| Crystal | Space group | Case | Method | Remark | Result | measured |
|---|---|---|---|---|---|---|
| PtAu | P4/nmm | (001) surface, 8.1 Å film | DFT-r2SCAN | - | surface energy γ 1.15 J m⁻² | - |
| Ga₂Si₂O₇ (1 1 0) | C2/m | 4.8 Å thick layer | DFT-r2SCAN | - | surface energy γ 0.67 J m⁻² | - |
| Hf₄C₃O | Cmmm | Cᵢ⁰, periodic cell with 32 atoms | DFT-r2SCAN | - | maximum host-atom displacement 1.292 Å | - |
| Ag₃Zr₂ (1 1 0) | I4/mmm | 4.7 Å thick layer | v2-sregTM | - | workfunction 4.03 eV | - |
| ZnAgHf (101̄0) | P6̄2m | 6.7 Å thick layer | BEEF-vdW | doubtful: it includes the strain energy of another functional's geometry | surface energy γ 1.46 J m⁻² | - |
| delafossite ScCuO2 | R-3m | - | DFT-HSE06 | - | calculated largest gap near E_F 3.675 eV; calculated HOMO-LUMO energy gap ΔE_HL 3.675 eV | optical gap 3.88 eV (3-layer polytype, powder, UV-vis absorption spectra) |
| CuCeCsS₃ | Cmcm | - | DFT-HSE06 | - | length of lattice vector a 4.045 Å; lattice constant b 15.39 Å; length of lattice vector c 10.37 Å | a = 4.024, b = 15.154, c = 10.353 Å (single crystal, 173 K, single-crystal X-ray diffraction, on the paper's own axes) |
| Al₈NiSc₂ | P4/mmm | Ni(Sc)⁰, periodic cell with 44 atoms | DFT-HSE06 | - | DOS within ~0.4 eV of E_F 0.263 states/eV per atom | - |
| NiMnSe₂ | P3̄m1 | - | DFT-r2SCAN | - | length of lattice vector a 3.780 Å; length of lattice vector c 6.027 Å; density 6.046 g/cm^3; mean nearest-neighbor separation 2.619 Å; shortest interatomic distance 2.584 Å | - |
| Hf₄SSe₆Te | P3m1 | V(Se)⁰ (site 5 of 6), periodic cell with 36 atoms | r2SCAN+D3(BJ) | - | DOS within ~0.4 eV of E_F 0.318 states/eV per atom | - |
| Sn₂Sr₃O₇ | Cmcm | As(O) (site 1 of 4), 1-in-28 replacement | DFT-HSE06 | - | calculated largest gap near E_F 1.650 eV; calculated HOMO-LUMO energy gap ΔE_HL 1.650 eV; total spin magnetic moment of the cell 1 Bohr magnetons; largest on-site spin moment 0.450 Bohr magnetons | - |
| GaIrGe₂ | Cmcm | - | MACE-MPA-0 (machine-learned potential) | - | arithmetic mean of the Voigt and Reuss shear moduli 47.83 GPa; Young's modulus (Voigt–Reuss–Hill average) 127.3 GPa; ν_H 0.330; longitudinal sound velocity v_l (polycrystalline) 4.328 km s⁻¹; transverse acoustic velocity v_T in polycrystalline form 2.178 km s⁻¹; Debye temperature from elastic constants 284.1 K | - |